formula & space group & case & functional & remark & static dielectric constant & experimental value \\
\hline
antifluorite Li$_2$Se & - & +1.5% biaxial strain in the (110) plane, other dimensions held & DFT (PBE) & - & 8.6 & - \\
SrMg2As2 & P-3m1 & - & DFT (PBE) & - & 15.5 & - \\
LuF3 & P-3m1 & +1.5% shear strain between [1-100] and [11-20] & DFT (PBEsol) & - & 10.7 & unstrained LuF3 (Pnma): static permittivity = 9.629 (along b, 295 K, polarized infrared reflectance) \\
CaCd2P2 & P-3m1 & +0.8% uniaxial strain along [11-20] & DFT (PBEsol) & doubtful & 22.2 & - \\
MgF$_2$ & #164 & - & PBE+D3(BJ) & - & 4.2 & MgF2 (P42/mnm): static permittivity = 5 (bulk value) \\
layered hexagonal AlN & - & +0.75% biaxial strain in the (10-10) plane & DFT (r2SCAN) & - & 27.2 & unstrained AlN (wurtzite, P63mc): static permittivity = 8.8 \\
2H-SiC & P63mc & -0.5% biaxial strain in the (0001) plane & DFT (PBE) & - & 10.5 & unstrained SiC (4H, P63mc): static permittivity = 9.7 (300 K) \\
GeSiO4 & C2221 & +2% uniaxial strain along [001], other dimensions held & DFT (PBEsol) & - & 4.8 & - \\